## SnHfSSe3 (P2/m, no. 10), tin-site gallium (next to 2 S and 4 Se), 1 in 4
r2SCAN+D3(BJ) results
energy of substitution: 0.51 eV

## KO3Br (R3m, no. 160), (11-20)-oriented surface, 5.9 Å film
HSE06@PBE results
computed VBM–CBM gap: 6.06 eV

## AuSn4Sb2 (C2/m), (100) surface, 17.8 Å film
PBEsol results
work function φ: 4.28 eV

## Zn2ZrMg (P4/mmm, no. 123), (110)-oriented surface, 8.7 Å film
r2SCAN+SOC results
surface formation energy: 1.28 J/m^2

## Mg2RhAl4Ge2 (C2/m)
mBEEF results
average DOS within approximately ±0.4 eV of the Fermi level: 0.234 states/eV per atom

## AuTa5 (Cmmm, no. 65)
EAM (force field) results
remark: doubtful: it relaxed to a cell whose proportions differ from the given one's by over 8%
B0: 176 GPa

## In3Ga3Al2As8 (Cm), Er substituting for Al (site 1 of 2), 1 in 6
HSE06 results
computed maximum gap around the Fermi energy: 0.684 eV
computed HOMO-LUMO gap: 0.684 eV
net spin magnetization integrated over the cell: 3 μ_B
largest atomic spin magnetic moment: 3.010 μ_B

## Sr3VSi2O8 (P-3m1)
MS0 results
largest atomic spin magnetic moment: 2.612 μ_B

## Pb7SSe2Te4 (P1), Bi substituting for Te (site 4 of 4), 1 in 8
LDA results
energy of substitution: 1.28 eV

## Ni2Pd (P-3m1, no. 164), (10-10)-oriented surface, 4.5 Å film
r2SCAN results
magnetization M: 0.70 μ_B/atom

## Zn4Mg2S5Se (P1, no. 1)
SOGGA11-X results
remark: doubtful: it includes the strain energy of another functional's geometry
excess enthalpy over a mechanical mixture of R3 Zn6S5Se and R3 Mg6S5Se: 3.495 meV atom⁻¹

## Co3W (I4/mmm, no. 139), (100)-oriented surface, 5.3 Å film
r2SCAN results
remark: doubtful
surface formation energy: 3.04 J/m^2

## RhIr2Fe, (100) thin film, about 8 Å thick ({110} on the underlying tetragonal axes), with Ru for the outermost Fe
r2SCAN results
remark: doubtful
average DOS within approximately ±0.2 eV of the Fermi level: 1.103 states/eV per atom
DOS spin polarization near EF: -8.51 %
largest atomic spin magnetic moment: 3.211 μ_B

## Ga3In3Sc2N8 (P3m1, no. 156), gallium-site boron (site 1 of 3), 1 in 12
PBEsol results
energy of substitution: 0.94 eV

## In2GaP2As (I-4m2), Sn substituting for Ga, 1 in 5
WC results
computed HOMO-LUMO gap: 0.000 eV

## InIr2Sc (P4/mmm, no. 123), neutral vacant indium site, 32-atom cell
MVS results
average DOS within approximately ±0.4 eV of the Fermi level: 0.346 states/eV per atom

## Ru5Si (P2/m, no. 10)
r2SCAN results
remark: doubtful: the cells may differ in a second way, such as a distortion that only some of them made, so their differences needn't come from the stated change
lattice constant c: 6.046 Å

## zinc metasilicate (R3c, no. 161)
r2SCAN results
ΔHf: -2.30 eV/atom
experimental value: ZnSiO3 (phase not stated): formation enthalpy = -306.95 kcal/mol (298 K)

## In2La3Ba (Pmc21, no. 26)
MS-PBEl results
average DOS within approximately ±0.4 eV of the Fermi level: 1.032 states/eV per atom

## aluminum tantalate (P21, no. 4)
r2SCAN results
V/N: 9.8 Å^3/atom
experimental value: AlTaO4 (C2/m): volume = 11.73 Å³/atom (diffraction)

## SnSSe (I212121, no. 24), selenium-site arsenic, 10% As
PBEsol results
remark: doubtful: it relaxed to a cell whose proportions differ from the given one's by over 8%
net spin magnetization integrated over the cell: 1 μ_B
largest atomic spin magnetic moment: 0.452 μ_B

## Bi2LiNa4Cs (P3m1, no. 156)
PBEsol+SOC results
computed VBM–CBM gap: 0.00 eV

## SnPt9Mn2 (P4/mmm, no. 123), neutral tin on the manganese site, 24-atom cell, from the pure elements
PBEsol results
formation energy E_f: -0.08 eV

## In2Co (Fddd, no. 70), (010)-oriented surface, 4.7 Å film
r2SCAN results
remark: doubtful
work function φ: 4.22 eV